Simulation summary

| crystal | symmetry | case | theory | result | observed |
|---|---|---|---|---|---|
| rhombohedral InBP$_2$ (11$\bar{2}$0) surface | R3m | 5.4 Å slab | PBEsol | electron affinity 4.10 eV | - |
| monoclinic ordered MoS$_{0.75}$SeTe$_{0.25}$ | Cm | neutral $\mathrm{V_{Se}}$ center (site 4 of 4), 24-site supercell, all Δμ = 0 relative to the elemental phases | optB88-vdW | formation energy 3.04 eV | - |
| 1T-titanium disulfide | - | neutral $\mathrm{V_{Ti}}$ center, biaxial ε$_∥$ = +3% on (0001), 27 atoms/cell | PBE+D3(BJ) | mean outward shift of the defect site's first shell of neighbours -0.012 Å; largest shift of a host atom 0.097 Å | - |
| Ti2Zn | - | (001) film, about 11 Å thick, with Zr for the outermost Ti | LDA | density of states within about 0.2 eV of the Fermi level 0.982 states/eV per atom | - |
| monoclinic ordered In$_{0.5}$Ga$_{0.5}$P$_{0.5}$As$_{0.5}$ | Pm | - | HSE06@PBE | theoretical band gap 1.18 eV | - |
| orthorhombic lanthanum cuprate | Cmce | - | r²SCAN | lattice constant a 5.309 Å; lattice constant b 13.16 Å; lattice constant c 5.455 Å | a = 5.372, b = 13.188, c = 5.42 Å (powder X-ray diffraction, on the paper's own axes) |
| trigonal Ga$_2$InAsSb$_2$ (11$\bar{2}$0) surface | P3m1 | 6.5 Å slab | PBEsol | surface energy 0.49 J/m² | - |
| monoclinic In$_2$Ga$_4$As$_5$P | Cm | - | LDA | volume 23.8 Å³ per atom | - |